Computed values

Zn6MoZr [P4/mmm]; HSE; volume per atom: 16 Å3/atom
PbSn4 [I4/m]; WC; volume per atom: 28 Å3/atom
epsilon-Ti2N [P4_2/mnm], -1.5% uniaxial strain along [110]; GFN1-xTB (tight binding); volume per atom: 12 Å3/atom [measured: unstrained Ti2N (P42/mnm): volume = 12.37 Å³/atom (diffraction)]
Al4GaP4As [Imm2]; PET-MAD-S 1.6 (machine-learned potential); volume per atom: 21 Å3/atom
Al7Ag [Cmmm]; HSE; volume per atom: 17 Å3/atom
Nb [Fddd], at 9 GPa; optB88-vdW; volume per atom: 18 Å3/atom [measured: Nb (Im-3m) at ambient pressure: volume = 18.07 Å³/atom (diffraction)]
HfTi2V6Mn3 [Immm]; HSE; volume per atom: 13 Å3/atom
anti-ReO3 Cu3N, +3% uniaxial strain along [111]; r²SCAN; volume per atom: 14 Å3/atom [measured: unstrained Cu3N (Pm-3m): volume = 13.87 Å³/atom (diffraction)]
Au3In2As5 [R3m]; MACE-MPA-0 (machine-learned potential); volume per atom: 27 Å3/atom
Ti2CaSrN4 [P4mm]; SevenNet-l3i5 (machine-learned potential); volume per atom: 14 Å3/atom
HfZrS3Te [P3m1]; r²SCAN+rVV10; volume per atom: 25 Å3/atom
Al2Cd [Fm-3m]; GGA-PBEsol; volume per atom: 21 Å3/atom